When Pb3HfZrSnO9 in P3m1 is calculated with MACE-MPA-0 (machine-learned potential), the V/N is 15 Å3/atom.

We ran GGA-PBE on Hf2TiCrN4 in P2/m, monoclinic (+1% (100) biaxial strain) and found that its maximum distance from N to its first-shell neighbors is 2.240 Å and its relative change in the (100) interplanar spacing is -0.756 %.

We ran PET-MAD-S 1.6 (machine-learned potential) on CsCl (cesium chloride) in P63/mmc, hexagonal and found that its V/N is 52 Å3/atom. Measurements on CsCl (Pm-3m) find a volume of 34.84 Å³/atom (diffraction).

When GeSSe in P-3m1, trigonal is calculated with PBE+D3(BJ), the ΔEf is -0.3 eV atom⁻¹.

When NiPt3Pd2Au2 in Fmm2 (+0.75% biaxial strain in the (010) plane) is calculated with GGA-PBE, the V/N is 16 Å3/atom.

When Zn2InGaAl2O8 in Pm is calculated with PBE0@PBE (remark: doubtful: the step to a band edge, which was taken from another method's bands, may not hold here), the calculated Eg is 4.3 eV.

When ZrTi3O8 in C222, orthorhombic (uniaxially strained by -1.5% along [001]) is calculated with rigid-ion Morse (force field), the energy relative to the unstrained structure is 1.886 meV/atom and the σ (uniaxial, tension positive) is -3.348 GPa.

We ran PBE0@PBE on calcite-type gallium borate (+1.5% (0001) biaxial strain) and found that its calculated Eg is 6.0 eV.

When LaYH6O6 in P-6, hexagonal (constrained to the YInH6O6 lattice) is calculated with LAK, the CBM effective mass is 0.64 m₀.

When InCu7O4 in P2/m, monoclinic (under uniaxial strain of +2% in the [001] direction, other dimensions fixed) is calculated with MACE-MPA-0 (machine-learned potential), the energy relative to the unstrained structure is 1.549 meV/atom and the σ (uniaxial, tension positive) is 1.702 GPa.

When MgGe2TeO6 in Fm-3m, cubic is calculated with GGA-PBE, the V/N is 12 Å3/atom.

We ran PET-OMat-S (machine-learned potential) on ThCoGa4 in Cmcm, orthorhombic (uniaxially strained by -3% along [001]) and found that its V/N is 18 Å3/atom.

When Co4GeSn in P-6m2, hexagonal is calculated with GGA-PBE, the ΔEf is 0.1 eV atom⁻¹.

We ran HSE on half-Heusler HfNiSi (-2.25% (001) biaxial strain, out-of-plane dimension fixed) and found that its calculated direct band gap is 1.495 eV.

We ran GLLB-SC on rock-salt sodium bromide (under 4.5 GPa pressure) and found that its CBM effective mass is 0.34 m₀.

When TaNiGa2 in I4/mmm, tetragonal is calculated with GGA-PBEsol, the ΔEf is 0.0 eV atom⁻¹.